Computed values

| Crystal | Space group | Functional | Volume [Å³ per atom] | measured |
|---|---|---|---|---|
| W2S3Se | Pm, no. 6 | vdW-DF | 20.7 | - |
| HfTi3AuZn | Cm | DFT (PBEsol) | 17.0 | - |
| Ru3Ir | Pm-3m, no. 221 | DFT (PBE) | 14.0 | - |
| Sc6TaNbO14 | C2, no. 5 | DFT (r2SCAN) | 11.7 | - |
| TaSe2 | P63/mmc, no. 194 | optB88-vdW | 22.8 | volume 21.58 Å³/atom (diffraction) |
| Cs4Ba3Na5 | Amm2 | DFT (LDA) | 55.7 | - |
| In2AlP3 | P-3m1, no. 164 | DFT (PBEsol) | 18.9 | - |
| SnMoS4 | C2/m, no. 12 | PBE+D3(BJ) | 20.0 | - |